{"compound": "BaC2", "space_group": "C2/c", "method": "r²SCAN", "Hill-averaged shear modulus G_H [GPa]": 8.12, "Young's modulus (Voigt–Reuss–Hill average) [GPa]": 22.84, "Poisson's ratio ν_H in the Hill approximation": 0.407, "polycrystalline longitudinal sound velocity [km s⁻¹]": 3.677, "transverse acoustic velocity v_T in polycrystalline form [km s⁻¹]": 1.454}
{"compound": "AcF2I", "space_group": "P-3m1", "method": "HISS", "computed band gap [eV]": 5.82}
{"compound": "Ag4CdN2", "space_group": "R-3m", "method": "DFT-LDA", "near-Fermi-level density of states (DOS, window half-width ≈ 0.2 eV) [states/eV per atom]": 0.312}
{"compound": "Ba4SSe3", "space_group": "R-3m", "method": "GGA-PBEsol", "harmonic mean of the directional hole effective masses [m_0]": 0.490, "Hill-averaged shear modulus G_H [GPa]": 23.50, "Young's modulus (Voigt–Reuss–Hill average) [GPa]": 59.36, "elastic modulus C11 [GPa]": 71.22, "elastic modulus C12 [GPa]": 22.99}
{"compound": "Zr2Ge", "space_group": "I4/mcm", "method": "r²SCAN", "mass density [g/cm³]": 7.047, "average nearest-neighbor distance ⟨d_NN⟩ [Å]": 2.807, "lattice constant a [Å]": 6.668, "lattice constant c [Å]": 5.408, "⟨d⟩ from the Ge site to its 10 NNs [Å]": 2.827}
{"compound": "MgIn2SnO6", "space_group": "R3", "system": "+0.5% uniaxial strain along [1-100]", "method": "GGA-PBEsol", "computed band gap [eV]": 1.77}
{"compound": "L12 Pt3Sn", "space_group": "Pm-3m", "expt.": "volume 16.00 Å³/atom (diffraction)", "method": "sX-LDA", "volume [Å³ per atom]": 15.8}
{"compound": "Sr2Cr2OSe2F2", "space_group": "I4/mmm", "system": "at 12 GPa", "method": "GGA-PBEsol", "volume [Å³ per atom]": 14.1}